| compound | space group | case | functional | remark | result | observed |
|---|---|---|---|---|---|---|
| IrKS₂ | P-3m1, no. 164 | - | GGA-PBEsol | without LO-TO splitting | highest phonon wavenumber at q = 0 (without LO–TO splitting) 345 cm-1 | - |
| CSe₂ (carbon diselenide) | Cmce, no. 64 | at 1 GPa | PBEsol+D3(BJ) | doubtful: it includes the strain energy of another functional's geometry | enthalpy relative to the R-3c phase -18.67 meV per atom | - |
| Sc3Al2Ga2N7 | R3m | - | WC | doubtful: it includes the strain energy of another functional's geometry | enthalpy of formation -1.5 eV/atom | - |
| LaAlAs2O6 | R-3 | - | r²SCAN | - | enthalpy of formation -2.4 eV/atom | - |
| Mg₂SrBa₃Si₄O₁₄ | Cm, no. 8 | +1% uniaxial strain along [010] | PET-OMAD-S (machine-learned potential) | - | atomic volume 15 Å^3/atom | - |
| CrSnInF₆ | P3, no. 143 | - | HSE | doubtful: it includes the strain energy of another functional's geometry | enthalpy of formation -2.5 eV/atom | - |
| Sc2ZrTaN4 | P2/m | +2.25% uniaxial strain along [001], other dimensions held | PET-OMat-S (machine-learned potential) | - | strain energy per atom 7.278 meV per atom; axial stress under uniaxial loading (tensile positive) 8.973 GPa | - |
| Tl₅CoFe₄ | P4/mmm, no. 123 | - | GGA-PBEsol | - | enthalpy of formation 0.6 eV/atom | - |
| W₂N₃I₃ | Pm, no. 6 | - | rVV10 | - | D_calc 6.723 g/cm³; mean nearest-neighbour (NN) spacing 2.351 angstrom; unit-cell parameter a 4.967 angstrom; unit-cell edge length b 3.176 angstrom; lattice parameter c 12.39 angstrom; cell angle beta (conventional cell) 92.46 ° | - |
| WPS₅ | C2/c, no. 15 | - | r²SCAN | - | atomic volume 22 Å^3/atom | - |
| thortveitite-type indium digermanate | - | +4.5% shear strain between [001] and [010] | PBEsol+D3(BJ) | - | calculated bandgap energy 2.0 eV | unstrained In2Ge2O7 (C2/m): band gap 4.43 eV |
| Si5Ge3C2 | Cm | - | PET-MAD-S 1.6 (machine-learned potential) | - | atomic volume 16 Å^3/atom | - |
| C₄H₁₂Si | Pnma, no. 62 | at 4 GPa | r²SCAN+D3(BJ) | - | atomic volume 7 Å^3/atom | - |
| scheelite lutetium vanadate | - | -3.6% biaxial strain in the (110) plane | GGA-PBEsol | doubtful | CBM effective mass 1.44 m₀ | - |
| Ti₂Co₃Si | P-3m1, no. 164 | - | RPA@PBEsol | doubtful: it includes the strain energy of another functional's geometry | enthalpy of formation -0.5 eV/atom | - |
| CH₈AsN₃O₄ | P2₁/c, no. 14 | at 2 GPa | HSE06+D3 | - | atomic volume 9 Å^3/atom | CH8AsN3O4 (P21/c) at ambient pressure: volume 9.58 Å³/atom (295 K, diffraction) |